Computed values

Calculations on Ba2BiTaO6 (R-3) (+0.8% biaxial strain in the (10-10) plane) with DFT-PBE (remark: doubtful: the cells may differ in a second way, such as a distortion that only some of them made, so their differences needn't come from the stated change) yield an average volume per atom of 16.2 Å3/atom.
With MACE-MPA-0 (machine-learned potential), we obtain for rutile nickelous fluoride (+1.6% biaxial strain parallel to (001)) an average volume per atom of 11.6 Å3/atom. Experiment gives unstrained NiF2 (P42/mnm) a volume of 11.11 Å³/atom (diffraction).
Calculations on LaYAl2O6 (I-42m) (-1.5% biaxial strain parallel to (001)) with SevenNet-0 (machine-learned potential) yield an average volume per atom of 10.6 Å3/atom.
With DFT-PBEsol, we obtain for Ru2PtNiGe4 (Pm) (uniaxial [100] strain of +1%) an average volume per atom of 14.6 Å3/atom.
Calculations on AgIn (P4/mmm) (-0.5% biaxial strain parallel to (100)) with DFT-PBE yield an average volume per atom of 21.2 Å3/atom.
Calculations on zabuyelite (Li2CO3) (C2/c) (-0.75% biaxial strain in the (100) plane) with PBE+D4 yield an average volume per atom of 9.9 Å3/atom. As measured, unstrained Li2CO3 (C2/c) has a volume of 9.74 Å³/atom (diffraction).
With DFT-PBEsol, we obtain for In3GaO6 (R-3) (R-3 order with 12% unlike pairs) an average volume per atom of 12.0 Å3/atom.
Calculations on BaTaO3 (Pm-3m) (-1.5% biaxial strain parallel to (111)) with DFT-PBE yield an average volume per atom of 13.8 Å3/atom.
Calculations on Pt4GeV (P-6m2) (-1.2% biaxial strain parallel to (0001)) with DFT-r2SCAN yield an average volume per atom of 15.0 Å3/atom.
Calculations on AgCuO (Cmme) with MACE-MPA-0 (machine-learned potential) yield an average volume per atom of 15.8 Å3/atom.
With DFT-r2SCAN, we obtain for Na2CaSiO4 (I-42m) an average volume per atom of 12.5 Å3/atom. As measured, Na2CaSiO4 (P213) has a volume of 13.08 Å³/atom (diffraction).
Calculations on CuGeO2 (P4/nmm) with DFT (LDA) yield an average volume per atom of 12.5 Å3/atom.
Calculations on wurtzite InN (P63mc) (+0.75% uniaxial strain along [1-100]) with LAK yield an average volume per atom of 16.3 Å3/atom. When unstrained InN (P63mc) is measured, the volume is 15.39 Å³/atom (diffraction).
With DFT-r2SCAN, we obtain for TlGeI3 (R3m) (uniaxial [0001] strain of +0.8%) an average volume per atom of 43.9 Å3/atom.
Calculations on SnZrS4 (P-3m1) with SevenNet-l3i5+D3(BJ) (machine-learned potential) yield an average volume per atom of 22.2 Å3/atom.
With DFT-PBEsol, we obtain for KScHf2O6 (Pmm2) an average volume per atom of 13.6 Å3/atom.
Calculations on body-centered cubic strontium (+0.8% biaxial strain parallel to (001)) with DFT-PBEsol yield an average volume per atom of 51.3 Å3/atom. In experiments on unstrained Sr (Fm-3m), the volume is 56.32 Å³/atom (diffraction).
Calculations on wurtzite magnesium telluride with DFT-PBEsol yield an average volume per atom of 33.4 Å3/atom. Experiment gives it a volume of 32.42 Å³/atom (diffraction).
With DFT-PBE, we obtain for pyrite-type MgTe2 (Pa-3) (-0.75% biaxial strain in the (111) plane) an average volume per atom of 29.6 Å3/atom. When unstrained MgTe2 (Pa-3) is measured, the volume is 28.89 Å³/atom (diffraction).
With DFT-PBEsol, we obtain for Li4GeCO6 (C2) (at 12 GPa) an average volume per atom of 8.5 Å3/atom.
With DFT-PBE, we obtain for LiInCl4 (R-3m) (at 6 GPa) an average volume per atom of 20.3 Å3/atom.
Calculations on In6AlAs4Sb3 (R3m) (-1% biaxial strain in the (0001) plane) with DFT-PBE yield an average volume per atom of 31.2 Å3/atom.
Calculations on Sn3Ge6Si (R3m) with MACE-MPA-0 (machine-learned potential) yield an average volume per atom of 26.4 Å3/atom.
Calculations on TaMo3S5Te3 (Pm) (uniaxial [100] strain of +1.6%) with r²SCAN+D3(BJ) yield an average volume per atom of 21.1 Å3/atom.
Calculations on VGeSi (Fdd2) (+0.75% uniaxial strain along [100]) with DFT-r2SCAN yield an average volume per atom of 13.6 Å3/atom.
Calculations on FeNbTe2Se2 (P-6m2) with optB86b-vdW yield an average volume per atom of 22.6 Å3/atom.
With DFT-PBEsol, we obtain for Ir2PtNiSi4 (Pm) (-1% biaxial strain in the (001) plane) an average volume per atom of 13.7 Å3/atom.
Calculations on cubic perovskite potassium zinc trifluoride with DFT-r2SCAN yield an average volume per atom of 13.3 Å3/atom. In experiments on it, the volume is 13.29 Å³/atom (diffraction).
With DFT-PBE, we obtain for TiWCo4 (F-43m) (uniaxial [110] strain of -1%) an average volume per atom of 12.0 Å3/atom.
With PET-OMat-S (machine-learned potential), we obtain for La2Se2HI (Pmm2) (+1% biaxial strain in the (100) plane) an average volume per atom of 29.4 Å3/atom.
Calculations on HgCdSeTe (R3m) with PBE+D3(BJ) yield an average volume per atom of 31.9 Å3/atom.
Calculations on HfSiO4 (P-6m2) with DFT-PBEsol yield an average volume per atom of 22.9 Å3/atom. In the lab, HfSiO4 (I41/amd) shows a volume of 10.73 Å³/atom (diffraction).